DFT results

We ran PET-OMat-S (machine-learned potential) on CuAu-ordered InGaSb2 in P-4m2 and found that its volume per atom is 33 Å³/atom.
We ran PET-OMat-S (machine-learned potential) on HfSi$_{2}$C$_{3}$ in P3m1, #156 and found that its volume per atom is 12 Å³/atom.
When PtCo$_{3}$SiS$_{2}$ in R$\bar{3}$m, #166 (P = 15 GPa) is calculated with PBEsol, the volume per atom is 12 Å³/atom.
We ran r2SCAN+D3(BJ)-ATM on MgCd$_{2}$S$_{2}$Se in P3m1, #156 and found that its volume per atom is 25 Å³/atom.
When InBN$_{2}$ in P3m1, #156 is calculated with rev-vdW-DF2, the volume per atom is 10 Å³/atom.
When GeSn$_{2}$ in P$\bar{3}$m1, #164 is calculated with PET-OMat-S (machine-learned potential), the volume per atom is 32 Å³/atom.
When LiLaRu2O6 in P4/mmm is calculated with PBE, the volume per atom is 12 Å³/atom.
When Pb$_{2}$ZrTiO$_{6}$ in I4mm, #107 (-0.75% equibiaxial strain in (001)) is calculated with PET-OMat-S (machine-learned potential), the volume per atom is 14 Å³/atom.
We ran r2SCAN on Sc$_{5}$Al$_{3}$N$_{8}$ in R$\bar{3}$m, #166 and found that its volume per atom is 10 Å³/atom.
We ran r2SCAN on AgCuPdSn in R3m, #160 (P = 3 GPa) and found that its volume per atom is 16 Å³/atom.
We ran EAM (force field) on gamma-TiAl and found that its volume per atom is 17 Å³/atom.
Measurements on unstrained FeB (Pnma) find a volume of 8.23 Å³/atom (300 K, diffraction). We ran PBE on β-FeB in Pnma, #62 (-1.5% equibiaxial strain in (001)) and found that its volume per atom is 8 Å³/atom.
We ran GFN1-xTB (tight binding) on NbTi$_{5}$O$_{12}$ in C2/m, #12 (-2.4% equibiaxial strain in (001)) and found that its volume per atom is 9 Å³/atom.
When Ba$_{2}$ZrSnO$_{6}$ in P4/mmm, #123 (uniaxial strain ε = -0.5% along [100]) is calculated with WC, the volume per atom is 14 Å³/atom.
We ran PET-MAD-S 1.6 (machine-learned potential) on Sn$_{2}$Ge$_{5}$Si in P3m1, #156 and found that its volume per atom is 26 Å³/atom.
We ran PBEsol on Nb$_{2}$AlC MAX phase and found that its volume per atom is 14 Å³/atom.
We ran PBEsol on KTa$_{3}$O$_{8}$ in Pmmn, #59 and found that its volume per atom is 16 Å³/atom.
We ran MACE-MPA-0 (machine-learned potential) on Rh$_{4}$Ti$_{3}$Al in Im$\bar{3}$m, #229 and found that its volume per atom is 15 Å³/atom.
In experiments on unstrained SiC (F-43m), the volume is 10.35 Å³/atom (diffraction). We ran MACE-MPA-0 (machine-learned potential) on 3C-SiC (uniaxial strain ε = +1.2% along [110]) and found that its volume per atom is 11 Å³/atom.
We ran r2SCAN on Fe$_{7}$Ru in P$\bar{6}$m2, #187 (P = 4 GPa) and found that its volume per atom is 10 Å³/atom.
When MgSiPAs in R3m (-1.5% biaxial strain in the (0001) plane) is calculated with PBEsol, the volume per atom is 22 Å³/atom.
We ran PBE on Hf2Ti2C3N in R3m (at 12 GPa) and found that its volume per atom is 11 Å³/atom.
We ran PET-OMat-S (machine-learned potential) on GaAlP$_{2}$ in R3m, #160 (P = 3 GPa) and found that its volume per atom is 20 Å³/atom.
We ran PBE on TiW in Pm$\bar{3}$m, #221 (+1% equibiaxial strain in (001)) and found that its volume per atom is 16 Å³/atom.
We ran PBE on In$_{2}$AlAs$_{2}$Sb in P3m1, #156 (-2.4% equibiaxial strain in (0001)) and found that its volume per atom is 29 Å³/atom.
We ran SevenNet-0+D3(BJ) (machine-learned potential) on HfZrSe$_{4}$ in I4$_{1}$/a, #88 and found that its volume per atom is 23 Å³/atom.
We ran SevenNet-0 (machine-learned potential) on Ga$_{3}$V$_{3}$N$_{8}$ in P$\bar{6}$, #174 and found that its volume per atom is 14 Å³/atom.
As measured, unstrained ZnS (10-layer polytype, P63mc) has a volume of 19.76 Å³/atom (diffraction). We ran PET-OMat-S (machine-learned potential) on 10H-ZnS in P63mc (+1.5% uniaxial strain along [11-20]) and found that its volume per atom is 20 Å³/atom.
We ran MACE-MPA-0 (machine-learned potential) on Ti$_{2}$PdZn in P4/mmm, #123 and found that its volume per atom is 16 Å³/atom.
When HfTiO$_{4}$ in I$\bar{4}$m2, #119 (+2.4% equibiaxial strain in (001)) is calculated with r2SCAN, the volume per atom is 13 Å³/atom.
We ran LDA on RuCu$_{2}$Al$_{6}$ in I4/mmm, #139 (P = 4.5 GPa) and found that its volume per atom is 15 Å³/atom.
When PbSiGe6 in Amm2 (+0.8% uniaxial strain along [010]) is calculated with GFN1-xTB (tight binding), the volume per atom is 26 Å³/atom.